Calculated properties

Experimentally, SrO2 (I4/mmm) has a formation enthalpy of -153.6 kcal/mol (298 K). According to DFT (PBE), SrO2 (I4/mmm) has a ΔHf of -1.9 eV/atom. Experimentally, Sr (Fm-3m) has a volume of 56.32 Å³/atom (diffraction). At the DFT (PBEsol) level, face-centered cubic strontium shows an atomic volume of 52 Å^3/atom. At the DFT-LDA level, an isolated sheet of molybdenum(IV) selenide (bilayer, parallel stacking, Se over Se) shows an EA of 4.1 eV. Measurements on BaAl4 (I4/mmm) find a formation enthalpy of -28 kcal/mol (298 K). At the PET-OMAD-S (machine-learned potential) level, tetragonal BaAl₄ (I4/mmm, #139) shows a ΔHf of -0.2 eV/atom. According to SevenNet-l3i5 (machine-learned potential), tetragonal lead zirconium oxide (P4mm, #99) has a ΔHf of -2.4 eV/atom. According to DFT-LDA, rhombohedral KTlTeCl₆ (R-3m, #166) (2:2 superlattice) has a hole effective mass (harmonic mean over directions) of 1.958 m_e. According to PET-OMat-S (machine-learned potential), tetragonal Co₂NiIrAl₄ (P4/mmm, #123) (2:2 superlattice) has a ΔHf of -0.7 eV/atom. At the DFT-LDA level, an isolated sheet of InGaSeTe (bilayer, 0° twist, Se at the hollow site) (remark: doubtful: the gap is so narrow that the bands may be crossed or inverted) shows a theoretical energy gap of 0.1 eV.